Simulation summary

Ag8 Al1 (space group I4/mmm, no. 139) | EAM (force field) | elastic constant C44: 44.54 GPa | Poisson's ratio (Hill average): 0.364 | longitudinal speed of sound in a polycrystal: 3.801 km/s | transverse speed of sound in a polycrystal: 1.756 km/s | elastic Debye temperature: 229.1 K
Ga3 La2 Ni1 Pt4 (space group P-4m2, no. 115), neutral nickel on the platinum site (site 3 of 3), 30 atoms per supercell, pure elements as reference | HSE06 (remark: doubtful: it includes the strain energy of another functional's geometry) | formation energy: 1.21 eV
Cu4 Hg2 I1 Sn2 Te7 (space group P1, no. 1), small pair separation | r2SCAN | shortest distance between the two I atoms: 3.836 Å
Nb8W (space group I4/mmm), (110) surface, 13.8 Å film | GAM (remark: doubtful: it includes the strain energy of another functional's geometry) | surface energy: 2.63 J/m2
InAl2P2As (space group P63mc), (10-10) surface, 10.4 Å film | LDA (remark: doubtful: it includes the strain energy of another functional's geometry) | surface energy: 0.71 J/m2
ilmenite NiTiO3 | N12-SX | magnetic moment: 0.40 μB/atom [measured: saturation moment per atom 0.446 μB (in a saturating field, 1.5 K, pulsed-field magnetisation)]
Mo1 Si1 V2 (space group Ama2, no. 40), (110)-oriented surface, t_film = 9.6 Å | HSE06 | calculated band gap: 0.00 eV
ZrIr6Al5 (space group Cmmm) | PBEsol | density of states within about 0.4 eV of the Fermi level: 0.270 states/eV per atom
Cd3 S2 Se1 (space group P6_3mc, no. 186), (10-10)-oriented surface, t_film = 3.6 Å | HSE12s | ionization potential: 6.24 eV
Pd6Ag5Bi (space group Cmmm), (010) surface, 18.7 Å film | HSE06 | calculated band gap: 0.00 eV
atokite (Pd3Sn), zirconium substituting for palladium, site fraction 1/24 | PET-OMAD-S (machine-learned potential) | substitution energy: -0.54 eV
Rh2O3 (space group Pbcn), (100) surface, 10.8 Å film | HSE06 | calculated smallest direct gap: 2.177 eV [measured: bulk Rh2O3 (III, Pbca): band gap 1.2 eV]
Zr4Zn2In5 (space group P2/m) | r2SCAN | volume: 20.9 Å³/atom
Np1 O5 Se1 (space group P2_1/m, no. 11), 2D form, 2 layers thick | HISS | largest spin moment on one atom: 0.814 μB
orthorhombic ZnSiN2, nickel substituting for zinc, site fraction 1/8 | EV93 (remark: doubtful) | calculated widest gap near the Fermi level: 1.653 eV
Al3 Cu1 Ni2 (space group P4/mmm, no. 123), (110)-oriented surface, t_film = 4.1 Å | PBEsol | work function: 4.81 eV
Al1 Pt1 Ta1 (space group F-43m, no. 216), neutral platinum on the tantalum site, 24 atoms per supercell, pure elements as reference | r2SCAN | formation energy: 2.67 eV
Co2 Ni1 Pd1 Rh4 Sc8 (space group P2/m, no. 10) | LDA | density of states within about 0.4 eV of the Fermi level: 0.595 states/eV per atom
Ca1 Cl4 I2 Rb1 V1 (space group C2, no. 5) | r2SCAN | largest spin moment on one atom: 1.905 μB | energy of mixing from RbCaVCl6 and RbCaVI6 in the P312 structure: -39.23 meV/atom
TlSe-type InGaSe2, (100)-oriented surface, t_film = 8.1 Å | HSE06 | work function: 5.16 eV
Ca2Pd2Ge (space group C2/c), (010) surface, 11.2 Å film | r2SCAN | surface energy: 1.04 J/m2
Cd2 Mg1 Se5 Sn2 (space group R3m, no. 160), (11-20)-oriented surface, t_film = 8.1 Å | r2SCAN (remark: doubtful: it includes the strain energy of another functional's geometry) | surface energy: 0.30 J/m2
La3 Pd4 Zn4 (space group C2/m, no. 12), gallium substituting for zinc, site fraction 1/12 | r2SCAN+D3(BJ)-ATM | substitution energy: -0.45 eV
Ge1 Sc2 Te1 (space group P6_3/mmc, no. 194), (11-20)-oriented surface, t_film = 4.0 Å | r2SCAN | mean distance to the nearest neighbour: 2.679 Å | distance between the film's outermost nuclei: 2.969 Å | shortest distance between two atoms: 2.601 Å